Computed values

With PET-MAD-S 1.6 (machine-learned potential), we obtain for Ca$_4$Zn$_2$SbAsBi$_2$ (Cm, monoclinic) a heat of formation of -0.93 eV/atom.
Calculations on NaCuSe (P6$_3$/mmc, hexagonal) with DFT-PBEsol (remark: doubtful: the gap is so narrow that the bands may be crossed or inverted) yield a computed minimum direct band gap of 0.021 eV.
Calculations on palladium diselenide (PdSe$_2$) (P2$_1$/c, monoclinic) (ε$_{biax}$ = -2% in the (001) plane) with optB88-vdW (remark: without LO-TO splitting) yield a maximum zone-center phonon frequency (no LO-TO splitting) of 238 cm^-1. In the lab, unstrained PdSe2 (orthorhombic puckered pentagonal layered, Pbca) shows a highest zone-centre phonon of 271.5 cm⁻¹ (300 K, Raman).
Calculations on ordered In$_{0.6}$Al$_{0.4}$As (Imm2, orthorhombic) with PET-MAD-S 1.6+D3(BJ) (machine-learned potential) yield a B$_0$ of 63 GPa.
With r2SCAN+rVV10, we obtain for PbCd3Se3Te (Pmm2) (+3% biaxial strain in the (010) plane, other dimensions held) a ΔE vs. the undeformed cell of 16.48 meV atom⁻¹ and a half-trace of the in-plane stress tensor (compression negative) of 2.559 GPa.
With DFT (LDA), we obtain for TaFeIrAl (F-43m) (remark: without LO-TO splitting) a maximum zone-center phonon frequency (no LO-TO splitting) of 309 cm^-1.
Calculations on CoRh (Amm2) with DFT-r2SCAN (remark: doubtful; without LO-TO splitting) yield a maximum zone-center phonon frequency (no LO-TO splitting) of 245 cm^-1.
Calculations on TiPt$_2$ (Immm, orthorhombic) with DFT-HSE06 yield a computed band-gap energy of 0.00 eV.
Calculations on Ta$_5$W$_2$ (R$\bar{3}$m, rhombohedral) with WC yield a near-Fermi-level density of states (DOS, window half-width ≈ 0.2 eV) of 0.971 states/eV per atom.
With optB86b-vdW, we obtain for In$_3$AsS$_3$ (Cm, monoclinic) a computed minimum direct band gap of 0.324 eV.
Calculations on La$_2$STeH$_2$ (P$\bar{3}$m1, trigonal) with r2SCAN+D3(BJ) yield a mean clamped-ion dielectric constant of 7.695, a polarization-averaged long-wavelength refractive index of 2.774 and a linear birefringence (e-ray index minus o-ray index) of -0.023.
Calculations on SrMgAgAl$_2$ (Imm2, orthorhombic) (fixed SrMgInAl$_2$ cell) with DFT-HSE06 yield a near-Fermi-level density of states (DOS, window half-width ≈ 0.2 eV) of 0.425 states/eV per atom.
With PET-OMAD-S (machine-learned potential), we obtain for Zr$_2$TiPt (P4/mmm, tetragonal) a B$_0$ of 123 GPa.
Calculations on Mg$_2$Sc$_2$Ag$_3$Zn (P$\bar{4}$m2, tetragonal) with DFT-PBEsol yield a resistivity ρ at 300 K of 18.6 uOhm cm.
Calculations on SrZn$_2$P (I$\bar{4}$m2, tetragonal) (fixed SrAu$_2$P cell) with DFT-PBEsol yield a near-Fermi-level density of states (DOS, window half-width ≈ 0.2 eV) of 0.381 states/eV per atom, an average band velocity magnitude at E$_F$ of 5.445 10⁵ m/s, an intraband plasma frequency ω$_p$ (isotropic average) of 3.889 eV, a ħω_p,ab of 4.197 eV, a Drude plasma energy ħω_p along the c axis of 3.184 eV and a ρ × λ (directional average) of 19.69 10⁻¹⁶ Ω m².
With WC, we obtain for Mg2BeTe3 (Cc) a reciprocal of the direction-averaged inverse hole effective mass of 0.391 mₑ.